Simulation summary

Within PET-MAD-S 1.6 (machine-learned potential), Hf2CSe MAX phase (+2.4% (0001) biaxial strain) is found to have a volume of 16 Å³/atom.
Ca2ZnGe (Fm-3m) was studied in r²SCAN, where its volume equals 24 Å³/atom.
Cs2AgBiBr6 (Fm-3m) (at 1.5 GPa) was studied in LDA, where its volume equals 32 Å³/atom.
In the lab, CoPt (P4/mmm) shows a volume of 13.34 Å³/atom (diffraction). Within OFR2, L10 CoPt is found to have a volume of 13 Å³/atom.
Experimentally, CaF2 (Fm-3m) has a volume of 13.50 Å³/atom (100 K, diffraction). Within PBEsol, CaF2 (Pnma) is found to have a volume of 12 Å³/atom.
Within rev-vdW-DF2, Ni1 Pt3 S8 (R-3m) is found to have a volume of 19 Å³/atom.
Ba1 Se1 Sr3 Te3 (Amm2) (+2% (010) biaxial strain) was studied in r²SCAN, where its volume equals 39 Å³/atom.
Within PBEsol, Nb3MoAl2B2 (P3m1) is found to have a volume of 15 Å³/atom.
Au1 Pd2 Sn1 (P4/mmm) was studied in PET-OMat-S (machine-learned potential), where its volume equals 17 Å³/atom.
RhCu5 (Amm2) was studied in r²SCAN, where its volume equals 12 Å³/atom.
Within PET-OMAD-S (machine-learned potential), InAl4AsSb4 (Imm2) is found to have a volume of 29 Å³/atom.
As measured, C20H14N2 (P-1) at ambient pressure has a volume of 9.28 Å³/atom (296 K, diffraction). Within r²SCAN+D3(BJ), C20H14N2 (P-1) (at 1 GPa) is found to have a volume of 8 Å³/atom.
Al4 Fe1 Sc2 Sn2 (I4/mmm) was studied in MS-PBEl, where its volume equals 19 Å³/atom.
Ge2 Y1 (I41/amd) was studied in LDA, where its volume equals 20 Å³/atom.
Co2 In3 Ni1 (I4/mmm) (I4/mmm atomic arrangement with 56% mixed pairs) was studied in MACE-MPA-0 (machine-learned potential), where its volume equals 15 Å³/atom.
Bi2 Ni1 Sc1 (P4/nmm) (at 0.5 GPa) was studied in PET-OMat-S (machine-learned potential), where its volume equals 22 Å³/atom.
Within vdW-DF2, Bi1 Ga1 Nb2 Rh2 (I-42d) is found to have a volume of 21 Å³/atom.
Within r²SCAN, Ca2MgNi4Ga3 (P-4m2) is found to have a volume of 17 Å³/atom.
Within PBEsol, Co3 Cr1 (I4/mmm) (+0.5% (001) biaxial strain) (remark: doubtful) is found to have a volume of 10 Å³/atom.
Within PBEsol, Fe2Ni7 (P-62m) is found to have a volume of 11 Å³/atom.
Rh2CoAl2 (I4/mmm) was studied in PBEsol, where its volume equals 13 Å³/atom.
Ag1 Co2 Cu1 Ni12 (Cmmm) was studied in SevenNet-0 (machine-learned potential), where its volume equals 11 Å³/atom.
SrAuCuGe2 (I-4m2) was studied in r²SCAN, where its volume equals 20 Å³/atom.
Within SevenNet-0 (machine-learned potential), Ba1 Mg2 O8 P2 (P-3) is found to have a volume of 16 Å³/atom.
Hf1 S8 Sn1 Ti2 (P3m1) (at 3 GPa) was studied in r²SCAN+D3(BJ), where its volume equals 20 Å³/atom.
Al5 As1 N3 P1 (Imm2) (+1% (010) biaxial strain) was studied in r²SCAN, where its volume equals 14 Å³/atom.
AuCoO2 (P63/mmc) (-1.5% uniaxial strain along [0001]) was studied in MS-PBEl, where its volume equals 11 Å³/atom.
Within LDA+SOC, Bi2 Li2 Th1 (P-3m1) is found to have a volume of 27 Å³/atom.
Au1 La2 O6 Pd1 (R-3) was studied in PBEsol, where its volume equals 13 Å³/atom.
Within MACE-MPA-0 (machine-learned potential), Ba2 O6 Sn1 Zr1 (P4/mmm) is found to have a volume of 15 Å³/atom.
RuNi2Al3 (P-3m1) was studied in HSEsol, where its volume equals 12 Å³/atom.
In experiments on CF4 (C2/c), the volume is 13.28 Å³/atom (diffraction). Within r²SCAN+D3(BJ), α-carbon tetrafluoride (C2/c) (remark: doubtful: two programs disagree under rev-vdW-DF2) is found to have a volume of 12 Å³/atom.